Calculated properties

Cs2ZnCl3F2 (Amm2), +0.5% uniaxial deformation along [010] | PET-OMAD-S (machine-learned potential) | volume 26.6 Å³ per atom
C20H20F6O4PS12 (P-1), at 1.5 GPa | r2SCAN+D3(BJ) | volume 10.8 Å³ per atom; vs lab value: C20H20F6O4PS12 (P-1) at ambient pressure: volume = 12.20 Å³/atom (293 K, diffraction)
CsLaIn2Cl6 (R3) | B3PW91 | volume 40.1 Å³ per atom
AgCu3Al6 (P3m1) | HSE06 hybrid DFT | volume 15.6 Å³ per atom
Cd3MgO (Pm-3m) | r2SCAN meta-GGA | volume 20.0 Å³ per atom
Sr2NiPd (P6_3/mmc) | r2SCAN meta-GGA | volume 31.2 Å³ per atom
Ta2CN (P-3m1) | rSCAN | volume 10.9 Å³ per atom
TlPVO4 (C2/c) | PBE+U | volume 16.1 Å³ per atom
Mo3CAs (Cmcm) | PET-OMAD-S (machine-learned potential) | volume 13.4 Å³ per atom
Mg6GeO8 (Fm-3m), biaxially strained by +0.8% in the (001) plane | HSE06 hybrid DFT | volume 9.9 Å³ per atom
ZrSeTe (P3m1) | r2SCAN+rVV10 | volume 28.3 Å³ per atom
NaNi2Ga (P6_3/mmc) | HSE06 hybrid DFT | volume 18.1 Å³ per atom
AlB2-type chromium diboride, +1% uniaxial deformation along [0001] | DFT (PBEsol) | volume 7.5 Å³ per atom; vs lab value: unstrained CrB2 (P6/mmm): volume = 7.82 Å³/atom (diffraction)
weberite-type La3NbO7 (Pnma) | DFT (PBEsol) | volume 14.8 Å³ per atom; vs lab value: volume = 14.94 Å³/atom (diffraction)
Ag2InF5 (Cmcm), biaxially strained by +0.5% in the (010) plane | SevenNet-0+D3(BJ) (machine-learned potential) | volume 18.1 Å³ per atom
Mg2CdHgSe4 (I-42m) | HSE06 hybrid DFT | volume 27.7 Å³ per atom
bcc elemental antimony, P = 4 GPa | r2SCAN meta-GGA | volume 25.5 Å³ per atom; vs lab value: Sb (R-3m) at ambient pressure: volume = 29.99 Å³/atom (78 K, diffraction)
Mg2Ir2Ga3 (C2/m) | r2SCAN meta-GGA | volume 16.8 Å³ per atom
Ta3Nb2C5 (Immm) | DFT (PBEsol) | volume 11.0 Å³ per atom
BaTi2O5 (C2/m), at 8 GPa | DFT (PBEsol) | volume 11.9 Å³ per atom; vs lab value: BaTi2O5 (C2/m) at ambient pressure: volume = 12.68 Å³/atom (diffraction)
Ag3SO3F3 (R3) | DFT (PBEsol) (remark: doubtful: it relaxed to a cell whose proportions differ from the given one's by over 8%) | volume 16.4 Å³ per atom
C18H12N4 (P-1), P = 0.5 GPa | rVV10 | volume 10.1 Å³ per atom; vs lab value: C18H12N4 (P-1) at ambient pressure: volume = 11.19 Å³/atom (295 K, diffraction)
Ti4MnMoNi2 (P4/mmm) | OFR2 | volume 13.7 Å³ per atom
C7H8O2Te (P-1), +0.75% uniaxial strain along [010] | HSE06+D3 | volume 11.1 Å³ per atom